Calculated properties

[r²SCAN] As4 Ni4 Tb3 (#71): cell volume per atom = 17.1 Å³/atom
[r²SCAN] Ca2 F2 S1 (#164): cell volume per atom = 17.3 Å³/atom
[r²SCAN] Ni3 Sb4 Zr3 (#220): cell volume per atom = 18.8 Å³/atom [measured: volume = 18.60 Å³/atom (295 K, diffraction)]
[r²SCAN] N2 O11 Zr7 (#1): cell volume per atom = 11.8 Å³/atom
[r²SCAN] B3 Cs1 O9 Zn4 (#13): cell volume per atom = 13.1 Å³/atom
[r²SCAN] Mn1 Zn8 (#139): cell volume per atom = 14.1 Å³/atom
[r2SCAN+U] K1 Ni24 O72 Sr23 (#8), no spin: cell volume per atom = 12.1 Å³/atom
[r²SCAN] Sc2BiSe (R-3m): cell volume per atom = 23.6 Å³/atom
[r²SCAN] Ca4 O20 Si4 Ti3 Zr1 (#2): cell volume per atom = 11.8 Å³/atom
[HSE06] Ag16 Al7 B8 O32 Tl1 (#82): cell volume per atom = 11.1 Å³/atom
[r²SCAN] Ac4AsTe3 (Cmmm): cell volume per atom = 36.7 Å³/atom
[r2SCAN+rVV10] Ag1 Cs1 Hf1 Se3 (#63): cell volume per atom = 27.4 Å³/atom
[r2SCAN+rVV10] NiOsSb6 (C2/m): cell volume per atom = 24.4 Å³/atom
[r2SCAN+rVV10] Cl5 Er1 Rb2 (#62): cell volume per atom = 30.1 Å³/atom
[r2SCAN+rVV10] Li2 O3 Ta1 (#71): cell volume per atom = 9.0 Å³/atom
[r²SCAN] Y4InTe3 (Cmmm): cell volume per atom = 29.8 Å³/atom